Calculated properties

Calculations on NaLiSc2Te4 [P4/mmm, no. 123] with PBE yield a bulk modulus of 46 GPa.
With PBE, we obtain for cubic BaSnO3 [Pm-3m, no. 221] (remark: doubtful) a computed smallest direct gap of 0.849 eV. In the lab, it shows a smallest direct gap of 3.1 eV (cubic perovskite, single crystal, optical transmission).
Calculations on CuGaS2 [P6_3/mmc, no. 194] with SevenNet-l3i5 (machine-learned potential) yield an energy of formation of -0.37 eV per atom.
Calculations on SrFe2HfO6 [R3] with PBE yield a computed band gap of 0.91 eV.
Calculations on Li2GeO3 [Cmc2_1, no. 36] ((010) biaxial strain, ε = +0.5%) with HSE06@PBE yield a computed smallest direct gap of 5.404 eV. As measured, unstrained Li2GeO3 (Cmc21) has an optical gap of 6.0 eV.
With r2SCAN, we obtain for Pb2WO5 [C2/m, no. 12] a static permittivity of 18.0. In the lab, Pb2WO5 (phase not stated) shows a static permittivity of 16.4 (ceramic, microwave frequency).
Calculations on Sb2S3 [C2/m, no. 12] with PET-OMat-S+D3(BJ) (machine-learned potential) yield a volume of 23.9 Å³ per atom. Measurements on Sb2S3 (Pnma) find a volume of 24.22 Å³/atom (128 K, diffraction).
Calculations on CSiO4 [C222_1, no. 20] with r2SCAN yield a mean electron mass of 0.55 electron masses.
With GW (G₀W₀@PBE), we obtain for WMo3S8 [Pmm2, no. 25] a computed smallest direct gap of 1.810 eV.
With PBE, we obtain for Sn2HfTiO6 [P4/mmm, no. 123] a computed smallest direct gap of 1.132 eV.
Calculations on Cs6OCl4 [R-3c] with PBEsol yield a volume of 37.3 Å³ per atom. Measurements on it find a volume of 38.18 Å³/atom (diffraction).
Calculations on SnSi5C6 [R3, no. 146] ((0001) biaxial strain, ε = +1.6%) with revTPSS yield a hole mass (harmonic mean over directions) of 0.592 m_e.